rosiaite (PbSb$_{2}$O$_{6}$), (11$\bar{2}$0)-oriented surface, 10.8 Å film; GGA-PBE; surface energy σ 0.92 J/m²
ordered HfGe$_{0.5}$Si$_{1.5}$ (100) in C2, monoclinic, 6.6 Å film; GGA-PBE (remark: doubtful: it includes the strain energy of another functional's geometry); surface energy σ 1.71 J/m²
GeSi3 in R3m; MS2; calculated electronic band gap 0.95 eV
ZrTi3Pd4Sn4 in P-43m; GGA-PBEsol; isotropic aggregate V$_{P}$ 5.074 km/s; transverse wave speed c$_{T}$ in a polycrystalline solid 2.620 km/s; Θ$_{D}$ (elastic) 323.6 K
Sn4SiCGe4 in Imm2; GFN1-xTB (tight binding); volume per atom 23.0 Å³/atom
Pb2Sn2S3Se in R3m, P substituting for S (next to 6 Sn), 1 in 12; r²SCAN; unit-cell edge length a 4.181 Å; c 41.27 Å; mean distance between the dopant and its 6 nearest neighbours 2.840 Å; relative change in mean atomic volume -1.826 %
ordered Ga$_{0.5}$Al$_{0.5}$B$_{2}$N$_{3}$ in P3m1, trigonal, neutral nitrogen vacancy defect (VN) (site 3 of 6), 48-atom cell; r²SCAN; calculated largest energy gap near the Fermi level 1.325 eV; calculated HOMO-LUMO energy gap ΔE$_{HL}$ 0.576 eV
BaAu$_{5}$ in P6/mmm, hexagonal, substitutional lanthanum impurity at the barium site (LaBa), 1 in 6; MACE-MPA-0 (machine-learned potential); ΔE$_{sub}$ 0.03 eV
ordered MoS$_{1.5}$Se$_{0.5}$ in Pmn2$_{1}$, orthorhombic, sheet, 2 layers; DFT-LDA; calculated lowest direct band-gap energy E$_{dir}$ 1.301 eV
LaSO in Cmce, (110) surface, 5.4 Å film; r²SCAN; ionization potential 4.17 eV
CsI$_{3}$ in Pnma, orthorhombic; GGA-PBE; calculated electronic band gap 1.90 eV [experiment: band gap = 1.79 eV (single crystal)]
epsilon-FeSi-type NiSi (001), 11.3 Å film; GGA-PBEsol; work function Φ 4.88 eV [experiment: NiSi (Pnma): work function = 4.82 eV]
Au in Fm-3m; r²SCAN; volume per atom 17.6 Å³/atom [experiment: volume = 16.96 Å³/atom (diffraction)]
MgAgAs-type ScAuSn; SCAN; electron band mass 0.55 m₀
La$_{2}$CoIn$_{8}$ in P4/mmm, tetragonal, substitutional lead impurity at the indium site (PbIn) (site 3 of 3), 12.5% Pb; r²SCAN; unit-cell edge length a 4.687 Å; c 12.62 Å; mean distance between the dopant and its 12 nearest neighbours 3.392 Å; relative change in mean atomic volume 1.765 %
WMn2B4 in Immm, (010) surface, 6.2 Å film; r²SCAN; work function Φ 4.99 eV